Calculated properties

PET-MAD-S 1.6 (machine-learned potential) run on tetragonal CGe4Sn5 (I-4) finished: volume = 25.7 Å³/atom
HSE12 run on cubic Ga2LaSc (Fm-3m), Va_Ga^{0}, 32-atom cell finished: density of states within about 0.4 eV of the Fermi level = 0.400 states/eV per atom
hybrid DFT (HSE06) run on tetragonal Pd3RhSc4 (P4/mmm), Ni_Pd (next to 6 Pd and 8 Sc), 1 in 12 finished: substitution energy = 1.12 eV
HISS run on monoclinic BrF2HgRb (P21/m), (110)-oriented surface, 7.8 Å film finished: electron affinity = 3.49 eV
hybrid DFT (HSE06) run on orthorhombic Lu5OSi3 (Fmmm), Va_Lu^{0} (17-fold site), 36-atom cell finished: density of states within about 0.4 eV of the Fermi level = 0.337 states/eV per atom
revTPSS run on tetragonal tungsten digermanide (WGe2) (I4/mmm), Hf_W, 1 in 9 finished: density of states within about 0.4 eV of the Fermi level = 0.289 states/eV per atom
DFT (LDA) run on CoB2SnO6 (R-3), N substituting for O, 1 in 18 (remark: doubtful: the moment doesn't fit the electron count, so bands are partly filled on this k-mesh) finished: net spin moment of the cell = 9.896 μB, largest spin moment on one atom = 2.670 μB
r²SCAN+D3(BJ)-ATM run on MAX-phase CGeV2, (11-20)-oriented surface, 5.9 Å film finished: work function = 4.17 eV
DFT (PBEsol) run on tetragonal GeLaPRu2 (I4mm) finished: density of states within about 0.4 eV of the Fermi level = 0.429 states/eV per atom
DFT (r2SCAN) run on Co5Ni2Al5 (C2), neutral Co-on-Ni antisite, 36-atom cell finished: density of states within about 0.4 eV of the Fermi level = 0.687 states/eV per atom, spin polarisation near the Fermi level = -54.23 %, net spin moment of the cell = 24.03 μB, largest spin moment on one atom = 1.808 μB
hybrid DFT (HSE06) run on cubic IrMgTaZn (F-43m), (110)-oriented surface, 4.4 Å film (remark: doubtful) finished: work function = 4.05 eV
HSE03 run on trigonal IrPdRh (P-3m1) finished: density of states within about 0.2 eV of the Fermi level = 1.032 states/eV per atom
DFT (r2SCAN) run on tetragonal Hg8TaZr7 (I4/mmm), middle pair finished: lattice constant a = 8.831 Å, lattice constant c = 17.11 Å, shortest distance between the two Ta atoms = 4.309 Å
hybrid DFT (HSE06) run on orthorhombic yttrium scandate (YScO3) (Pnma), (001)-oriented surface, 10.8 Å film finished: calculated smallest direct gap = 4.985 eV
DFT (r2SCAN) run on monoclinic BaBr2O6 (C2/c) finished: lattice constant a = 12.35 Å, lattice constant b = 7.997 Å, lattice constant c = 8.580 Å; vs measured: a = 13.315, b = 7.902, c = 8.58 Å (single crystal, single-crystal X-ray diffraction, on the paper's own axes)
DFT (LDA) run on tetragonal LaPd2Zr (P4/mmm) (remark: doubtful: it includes the strain energy of another functional's geometry) finished: energy of formation = -0.63 eV/atom
HISS run on Mg3Zn2In (P4/mmm), (110) surface, 9.2 Å film finished: work function = 3.81 eV
DFT (PBEsol) run on tetragonal AlIn4N5 (I-4m2) finished: bulk modulus = 147 GPa
r²SCAN+D3(BJ) run on rock-salt titanium carbide, Na_Ti, 1 in 16 finished: density of states within about 0.4 eV of the Fermi level = 0.241 states/eV per atom
HLE16 run on hexagonal Ga2SeTe (P63mc), two-dimensional crystal, 1 layer finished: mean electron mass = 0.22 m_e
DFT (r2SCAN) run on CrMn2Co (P4/mmm) (remark: doubtful) finished: density of states within about 0.2 eV of the Fermi level = 0.178 states/eV per atom, mean Fermi velocity = 3.229 10⁵ m/s, spin polarisation near the Fermi level = 55.09 %, largest spin moment on one atom = 2.983 μB
DFT (r2SCAN) run on triclinic Bi2Pd2Sr (P-1), Ge_Bi (5-fold site), 1 in 12 finished: substitution energy = -0.21 eV
hybrid DFT (HSE06) run on tetragonal La2Rh4Sb3Zr (P-4m2), Va_La^{0}, 30-atom cell finished: density of states within about 0.4 eV of the Fermi level = 0.519 states/eV per atom
hybrid DFT (HSE06) run on monoclinic Ni2O7PV (Cm), Au_Ni, 1 in 6 finished: lattice constant a = 6.425 Å, lattice constant b = 8.459 Å, lattice constant c = 4.740 Å, mean distance from the doped site to its 6 nearest neighbours = 2.391 Å, change in volume per atom = 2.859 %
DFT (r2SCAN) run on LaTeO4F (C2/m), (010) surface, 7.6 Å film finished: ionization energy = 7.69 eV
PET-OMat-S (machine-learned potential) run on monoclinic BrTe2ThTl (P21/m), (010)-oriented surface, 8.9 Å film finished: surface energy = 0.32 J/m2
DFT (PBEsol) run on tetragonal Ag2GaGeSr (I4mm), Zn_Ag, 1 in 10 finished: substitution energy = -0.15 eV
DFT (r2SCAN) run on La3CuSiS7 (P63), Bi substituting for Si, 1 in 4 finished: calculated widest gap near the Fermi level = 1.301 eV, calculated gap between filled and empty levels = 0.313 eV
DFT (r2SCAN) run on rhombohedral AlGa2Rh4Y (R-3m), (10-10)-oriented surface, 6.2 Å film finished: mean distance to the nearest neighbour = 2.514 Å, distance between the film's outermost nuclei = 5.236 Å, shortest distance between two atoms = 2.347 Å
N12-SX run on orthorhombic Ge2Se2SnTe (Cmc21) finished: calculated smallest direct gap = 1.126 eV
DFT (r2SCAN) run on rhombohedral AgBaF6 (R-3m), (11-20)-oriented surface, 3.8 Å film finished: surface energy = 0.24 J/m2
MACE-MPA-0 (machine-learned potential) run on tetragonal Co2GeZn (P4/mmm), (110)-oriented surface, 8.0 Å film finished: surface energy = 1.28 J/m2